Computed values

hexagonal tungsten mononitride (WN) (P63mc), -1.2% biaxial strain in the (0001) plane
functional: SCAN
average volume per atom: 11.4 Å3/atom
observed: unstrained WN (P-6m2): volume 10.23 Å³/atom (diffraction)